Formula  Symmetry  System  Functional  Remark  Result  measured
GaAl₂AsSb₂  P3m1  -  PBE  -  softest optical mode frequency at q = 0 (negative if unstable) 44.92 cm-1  -
Li₂In₂Ta₃NbN₈  C222  -  r²SCAN  doubtful: it includes the strain energy of another functional's geometry  formation energy referenced to the I4̄m2 phases of LiInTa₂N₄ and LiInNb₂N₄ -12.10 meV per atom  -
graphite (C)  P6₃/mmc  nanosheet, 3 layers  optB88-vdW  doubtful  electron work function 4.4 eV  C (graphene, P63/mmc): work function = 4.39 eV (monolayer, threshold X-PEEM)
KGaF₄  I4̄m2  (100)-oriented surface, 11.2 Å film  LDA  -  conduction band minimum below the vacuum level 4.3 eV  -
chalcopyrite CuInSe₂  I4̄2d  -  HSEsol  -  calculated band gap Eg 0.7 eV  band gap = 1.04 eV (chalcopyrite, 300 K)
CaBe₂Ge₂  P4/nmm  (100)-oriented surface, 7.9 Å film  LDA  doubtful  N(E) within ~0.2 eV of EF 0.279 states/eV per atom  -
Cu₂AlGaO₄  P3̄m1  (112̄0)-oriented surface, 7.4 Å film  PBE+D3(BJ)  doubtful: it includes the strain energy of another functional's geometry  specific surface energy 1.6 J m⁻²  -
HfTi₄N₅  R3̄m  Na replacing Hf, 1 in 4  PET-OMAD-S (machine-learned potential)  -  substitutional energy 2.4 eV  -